{"compound": "PbSnTe2", "space_group": "R-3m", "system": "(11-20) surface, 9.0 Å film", "method": "LDA", "electron affinity [eV]": 4.18}
{"compound": "Ga4NPAs2(100)", "space_group": "I-42m, tetragonal", "system": "5.3 Å film", "method": "HSE06", "computed band gap [eV]": 0.90}
{"compound": "bismuth(III) telluride (Bi2Te3)", "space_group": "R3m, rhombohedral", "method": "rVV10", "computed band gap [eV]": 0.17, "expt.": "Bi2Te3 (rhombohedral tetradymite, R-3m): band gap 0.15 eV (spectroscopy)"}
{"compound": "CdZnLi4Ge2S8", "space_group": "Amm2, orthorhombic", "method": "PBEsol", "remark": "doubtful: it relaxed to a cell whose proportions differ from the given one's by over 8%", "volume [Å³ per atom]": 20.3}
{"compound": "AlB2-type thorium disilicide", "system": "neutral Si(i) center, 24-atom cell", "method": "PBEsol", "density of states within about 0.4 eV of the Fermi level [states/eV per atom]": 0.608}
{"compound": "Al3PtTa2", "space_group": "P63/mmc, hexagonal", "method": "PBEsol", "density of states within about 0.4 eV of the Fermi level [states/eV per atom]": 0.381, "shear modulus (Hill average) [GPa]": 114.9, "Young's modulus (Hill average) [GPa]": 287.0, "elastic constant C11 [GPa]": 333.9, "elastic constant C12 [GPa]": 96.94, "elastic constant C13 [GPa]": 122.2}
{"compound": "Nb2YB6", "system": "(10-10)-oriented film, about 14 Å thick ({11-20} on the underlying hexagonal axes), with Ta for the outermost Nb", "method": "r2SCAN", "density of states within about 0.2 eV of the Fermi level [states/eV per atom]": 0.192}
{"compound": "L12 TaRh3", "space_group": "Pm-3m", "system": "Mn substituting for Ta, 1 in 8", "method": "r2SCAN", "substitution energy [eV]": 1.74}
{"compound": "RbNbS3", "space_group": "Cmc21", "system": "(010) surface, 12.1 Å film", "method": "PBEsol", "mean distance to the nearest neighbour [Å]": 2.524, "distance between the film's outermost nuclei [Å]": 10.15, "shortest distance between two atoms [Å]": 2.252}
{"compound": "IrLaGeN", "system": "(100)-oriented film, about 10 Å thick (on the ordered crystal's own axes)", "method": "r2SCAN", "work function [eV]": 3.31}
{"compound": "HfTeHI", "space_group": "R3m", "system": "sheet, 1 layer", "method": "HISS+SOC", "electron effective mass [electron masses]": 1.03}
{"compound": "Cr3Si-type PtTi3", "system": "substitutional vanadium on the Ti site, 1 in 24", "method": "r2SCAN+SOC", "remark": "doubtful: it includes the strain energy of another functional's geometry", "substitution energy [eV]": 0.16}
{"compound": "Bi2Rh2Sr", "space_group": "P21/m, monoclinic", "method": "PET-OMAD-S (machine-learned potential)", "remark": "without LO-TO splitting", "highest zone-center phonon [cm⁻¹]": 183}
{"compound": "MnKRb2F6", "space_group": "I4/m, tetragonal", "system": "O(F) center (4-fold site), 1 in 18", "method": "r2SCAN", "net spin moment of the cell [μB]": 11, "largest spin moment on one atom [μB]": 3.441}
{"compound": "Y2ScGaN4", "space_group": "C2/m", "system": "(010) surface, 8.1 Å film", "method": "HSE06", "computed band gap [eV]": 1.87}
{"compound": "CoGeTe", "space_group": "Pbca, orthorhombic", "system": "neutral Ge(i) center, 24-atom cell, from the pure elements", "method": "HSE06", "remark": "doubtful: it includes the strain energy of another functional's geometry", "formation energy [eV]": 3.89}
{"compound": "In2La6CO", "space_group": "Fm-3m, cubic", "method": "SCAN+rVV10", "density of states within about 0.4 eV of the Fermi level [states/eV per atom]": 0.512}
{"compound": "AuRuLa4", "space_group": "C2/c, monoclinic", "method": "PBEsol", "volume [Å³ per atom]": 27.9}
{"compound": "NiCuAl2", "space_group": "P4/mmm", "system": "(110) surface, 8.2 Å film", "method": "HSE06", "remark": "doubtful", "work function [eV]": 4.80}
{"compound": "In3Ni2", "space_group": "P-3m1, trigonal", "system": "Ru(In) center (11-fold site), 1 in 18", "method": "WC", "density of states within about 0.4 eV of the Fermi level [states/eV per atom]": 0.504}
{"compound": "GaSc6N7", "space_group": "I4/mmm, tetragonal", "system": "C(N) center (site 1 of 4), 14.3% C", "method": "DSH", "remark": "doubtful", "net spin moment of the cell [μB]": 0.488, "largest spin moment on one atom [μB]": 0.133}
{"compound": "MgBa2AsSb(100)", "space_group": "Cmc21, orthorhombic", "system": "7.1 Å film", "method": "PBEsol", "ionization energy [eV]": 3.45}
{"compound": "Ca2Cu2Ga", "space_group": "C2/c", "method": "SevenNet-0 (machine-learned potential)", "volume [Å³ per atom]": 20.9}
{"compound": "Cu7Au5", "space_group": "C2/m, monoclinic", "system": "neutral V(Cu) center (site 3 of 4), 36-atom cell", "method": "r2SCAN", "density of states within about 0.4 eV of the Fermi level [states/eV per atom]": 0.287}
{"compound": "niobium(V) oxybromide (NbOBr3)", "space_group": "P-421m, tetragonal", "system": "neutral V(Nb) center, 40-atom cell", "method": "TASK", "computed gap between filled and empty levels [eV]": 0.945}
{"compound": "orthorhombic perovskite potassium niobium oxide", "system": "Ba(K) center, 1 in 6", "method": "BLYP", "computed widest gap near the Fermi level [eV]": 1.726, "computed gap between filled and empty levels [eV]": 0.000}
{"compound": "CdPb2S3", "space_group": "Immm, orthorhombic", "system": "neutral V(Pb) center, 30-atom cell", "method": "HSE06", "computed widest gap near the Fermi level [eV]": 1.443, "computed gap between filled and empty levels [eV]": 0.000}
{"compound": "LiPoO2Br", "space_group": "P21/m, monoclinic", "method": "r2SCAN", "electron effective mass [electron masses]": 1.02}
{"compound": "Ga4CuPd3Y2", "space_group": "P-4m2, tetragonal", "system": "neutral V(Pd) center (4-fold site), 30-atom cell", "method": "PBEsol", "density of states within about 0.4 eV of the Fermi level [states/eV per atom]": 0.524}
{"compound": "CrAsS4", "space_group": "C2/m, monoclinic", "method": "rVV10", "volume [Å³ per atom]": 21.3}
{"compound": "W6NbTa", "space_group": "P4/mmm, tetragonal", "method": "r2SCAN-L", "density of states within about 0.4 eV of the Fermi level [states/eV per atom]": 0.411}
{"compound": "Ca2SrTe3(11-20)", "space_group": "P-3m1, trigonal", "system": "13.6 Å film", "method": "LDA", "electron affinity [eV]": 2.62}